With r²SCAN, we obtain for O$_{3}$SnZr (space group R3m, No. 160) (+1% (0001) biaxial strain, out-of-plane dimension fixed) a static dielectric constant of 23.4. Calculations on Al$_{2}$Ni (space group P$\bar{3}$m1, No. 164) with rVV10 (remark: doubtful: differences from other cells or methods may come from unequal k-meshes, smearings or other settings; without LO-TO splitting) yield a highest zone-center phonon of 356 cm⁻¹. With PBEsol, we obtain for GePb (space group I$\bar{4}$m2, No. 119) (fixed SnGe cell) a density of states within about 0.2 eV of the Fermi level of 0.437 states/eV per atom and a mean Fermi velocity of 12.69 10⁵ m/s. Measurements on SnTe (Fm-3m) find a longitudinal speed of sound of 3.005 km/s, a transverse speed of sound of 1750 m/s (ultrasonic pulse echo) and a Debye temperature of 140 K (cubic). With r²SCAN, we obtain for rock-salt SnTe a longitudinal speed of sound in a polycrystal of 3.649 km/s, a transverse speed of sound in a polycrystal of 2.189 km/s and an elastic Debye temperature of 226.2 K. With PBEsol, we obtain for ordered Mg$_{0.5}$Zn$_{0.5}$O (space group P3m1, No. 156) (+1.6% biaxial strain parallel to (0001)) a hole mass (harmonic mean over directions) of 0.890 m_e. With PBEsol, we obtain for C$_{4}$HfSi$_{3}$ (space group P$\bar{4}$m2, No. 115) (fixed TiSi$_{3}$C$_{4}$ cell) a mean distance to the nearest neighbour of 1.897 Å and a mean distance from the Hf site to its 4 nearest neighbours of 2.085 Å. With PBEsol, we obtain for ScInAl2N4 (space group Pm) a volume of 12.4 Å³ per atom. As measured, Al0.5Ga1.5O3 (alloy, monoclinic beta, C2/m) has a band gap of 5.15 eV (film, XPS energy loss onset). Calculations on ordered Al$_{0.5}$Ga$_{1.5}$O$_{3}$ (space group R3, No. 146) (+0.8% biaxial strain parallel to (10$\bar{1}$0)) with HSE06@PBE yield a theoretical smallest direct gap of 5.076 eV. Calculations on C$_{2}$SiTi (space group Cm, No. 8) (+0.8% biaxial strain parallel to (001)) with HSEsol yield a theoretical band gap of 1.65 eV. With LDA, we obtain for CaO$_{4}$PbV (space group I4mm, No. 107) a density of 7.095 g/cm³, a mean distance to the nearest neighbour of 2.033 Å, a lattice constant a of 3.706 Å, a lattice constant c of 12.34 Å and a mean distance from the Pb site to its 9 nearest neighbours of 2.634 Å. Experiment gives Ba4Bi3 (I-43d) a volume of 41.94 Å³/atom (diffraction). With SevenNet-0 (machine-learned potential), we obtain for Ba$_{4}$Bi$_{3}$ (space group I$\bar{4}$3d, No. 220) a volume of 44.5 Å³ per atom. Calculations on BiFe$_{2}$LaO$_{6}$ (space group R3, No. 146) (-2% biaxial strain parallel to (0001)) with PBE (remark: doubtful) yield an energy relative to the unstrained cell of 9.871 meV/atom. With PBE, we obtain for Ag$_{5}$AuSn$_{2}$ (space group Amm2, No. 38) a volume of 19.6 Å³ per atom. Calculations on ClF$_{6}$K$_{2}$Pb (space group Fm$\bar{3}$m, No. 225) (under 1 GPa pressure) with rev-vdW-DF2 yield a theoretical band gap of 0.00 eV. With PBE, we obtain for Ge$_{2}$TaZr (space group Pmmm, No. 47) a bulk modulus of 133 GPa. Calculations on O$_{6}$SeW (space group P4mm, No. 99) with PET-OMAD-S (machine-learned potential) yield a volume of 13.0 Å³ per atom. Calculations on ordered Sn$_{0.25}$Si$_{0.75}$O$_{2}$ (space group C2/m, No. 12) with rigid-ion Morse (force field) yield a volume of 9.2 Å³ per atom. With MACE-MPA-0 (machine-learned potential), we obtain for Cd$_{2}$SSe$_{2}$Zn (space group I$\bar{4}$m2, No. 119) a formation energy of -0.66 eV per atom. Calculations on NbScSe$_{4}$ (space group P$\bar{6}$m2, No. 187) with PBE+D3(BJ) yield a lowest optical phonon at the zone centre (negative if imaginary) of 17.02 cm⁻¹. Calculations on hcp Au (space group P63/mmc) (+1.8% shear strain between [1-100] and [0001]) with r²SCAN (remark: without LO-TO splitting) yield a highest zone-center phonon of 134 cm⁻¹. Calculations on ordered Al$_{1.5}$Ga$_{1.5}$N$_{2}$P (space group Amm2, No. 38) with PBE+D3(BJ) yield a lattice constant a of 4.210 Å, a lattice constant b of 3.427 Å, a lattice constant c of 23.25 Å, a density of 4.039 g/cm³ and a mean distance to the nearest neighbour of 2.011 Å. With PBE, we obtain for ordered W$_{0.5}$Mo$_{0.5}$O$_{3}$ (space group P2$_{1}$, No. 4) (+1.5% uniaxial strain parallel to [010]) (remark: doubtful) a volume of 14.5 Å³ per atom. In the lab, unstrained ZrN (Fm-3m) shows a C44 of 138 GPa (295 K, neutron scattering), a Poisson's ratio of 0.25 and a Debye temperature of 515 K (calorimetric, heat capacity). With PBE, we obtain for ZrN (space group Fm-3m) (on the lattice of NbN) an elastic constant C44 of 126.5 GPa, a Poisson's ratio (Hill average) of 0.291, a longitudinal speed of sound in a polycrystal of 9.065 km/s, a transverse speed of sound in a polycrystal of 4.922 km/s and an elastic Debye temperature of 740.1 K. With PBE, we obtain for RbK₃Dy₂Co (space group No. 63) a volume of 51.8 Å³ per atom.